DFT results

Within GW (G₀W₀@r2SCAN), Mg2CdZnO4 (space group P-4m2) (at 6 GPa) is found to have a calculated electronic band gap of 3.40 eV. ScRbTe2 (space group R-3m) (uniaxial strain ε = +0.5% along [1-100]) was studied in DFT (PBEsol), where its calculated electronic band gap equals 0.70 eV. Within B1WC, SnIn2Te2S3 (space group P1) is found to have a calculated electronic band gap of 1.61 eV. Within hybrid DFT (HSE06), TaNb2 (space group C2/m) (+1.5% uniaxial deformation along [100], cell otherwise fixed) is found to have a calculated electronic band gap of 0.00 eV. Ga2CaSi2 (space group P63/mmc) was studied in hybrid DFT (HSE06), where its calculated electronic band gap equals 0.00 eV. SnZnSe2 (space group P63mc) was studied in DFT (r2SCAN), where its calculated electronic band gap equals 0.82 eV. As measured, LiO (P63/mmc) has an optical gap of 3.0 eV (powder, 295 K, UV/Vis diffuse reflectance). LiO (space group P42/mnm) was studied in DFT (r2SCAN), where its calculated electronic band gap equals 3.74 eV. AuPS2 (space group Pm) (-1% biaxial strain in the (100) plane) was studied in rev-vdW-DF2, where its calculated electronic band gap equals 0.46 eV. Within HISS, PbSr3O4 (space group Amm2) (under biaxial strain of +3% in the (100) plane) is found to have a calculated electronic band gap of 3.15 eV. Within DD-r2SCANH, Al2InLaN4 (space group I-4) is found to have a calculated electronic band gap of 2.29 eV. Within rev-vdW-DF2, Si2Br (space group R-3m) is found to have a calculated electronic band gap of 1.00 eV. Within DD-RSH-CAM+SOC, NaLi2BiI6 (space group R3) (-1.5% biaxial strain in the (0001) plane) is found to have a calculated electronic band gap of 2.91 eV. Within hybrid DFT (HSE06), Nb3TiTa2 (space group R-3m) is found to have a calculated electronic band gap of 0.00 eV. SnCu2SSe2 (space group Cmc21) was studied in hybrid DFT (HSE06), where its calculated electronic band gap equals 0.62 eV. Within HISS+SOC, InTi2 (space group Cmcm) is found to have a calculated electronic band gap of 0.00 eV. Within DFT (LDA), RuMn2Ti2 (space group R-3m) is found to have a calculated electronic band gap of 0.00 eV. Measurements on Cu2Ni3La (P6/mmm) find a band gap of 0 eV (Haucke compound, a metal, no gap). Cu2Ni3La (space group P6/mmm) was studied in HISS, where its calculated electronic band gap equals 0.00 eV. When PtNb2 (P42/mnm) is measured, the band gap is 0 eV (a metal, no gap). Within hybrid DFT (HSE06), PtNb2 (space group I4/mcm) is found to have a calculated electronic band gap of 0.00 eV. Zn2CdSSe2 (space group Cm) was studied in rev-vdW-DF2, where its calculated electronic band gap equals 0.81 eV. Within hybrid DFT (HSE06), KLiHgS2 (space group I-4m2) is found to have a calculated electronic band gap of 2.01 eV. When unstrained PtS (P42/mmc) is measured, the optical gap is 0.8 eV (300 K, direct). Within TPSSh, PtS (space group P42/m) (uniaxial strain ε = -4.5% along [110]) is found to have a calculated electronic band gap of 0.82 eV. InAsS3 (space group C2/m) was studied in sX-LDA, where its calculated electronic band gap equals 1.29 eV. In2YKCl6 (space group R3) was studied in r2SCANh, where its calculated electronic band gap equals 4.62 eV. Hg2Cd2BeSe5 (space group I-4m2) was studied in SCAN0, where its calculated electronic band gap equals 1.61 eV. Within hybrid DFT (HSE06), HgSiS (space group Pmn21) is found to have a calculated electronic band gap of 0.00 eV. Pd3Ti5 (space group P4/mmm) was studied in hybrid DFT (HSE06), where its calculated electronic band gap equals 0.00 eV. SnGe2Si5 (space group P3m1) was studied in SCAN, where its calculated electronic band gap equals 0.00 eV. LiICl2 (space group P63/mmc) was studied in hybrid DFT (HSE06), where its calculated electronic band gap equals 1.93 eV. Within DFT (LDA), PbSnTi6 (space group Amm2) is found to have a calculated electronic band gap of 0.00 eV. In the lab, ZnO (P63mc) shows a band gap of 3.35 eV (300 K). wurtzite ZnO (space group P63mc) was studied in HSEsol, where its calculated electronic band gap equals 2.47 eV. Zn4BeSe3Te2 (space group Imm2) (-1.5% uniaxial deformation along [010], cell otherwise fixed) was studied in optB88-vdW+U, where its calculated electronic band gap equals 1.53 eV. When CdSiAs2 (I-42d) is measured, the band gap is 1.55 eV. chalcopyrite CdSiAs2 (space group I-42d) was studied in PBEsol+D3(BJ), where its calculated electronic band gap equals 0.62 eV.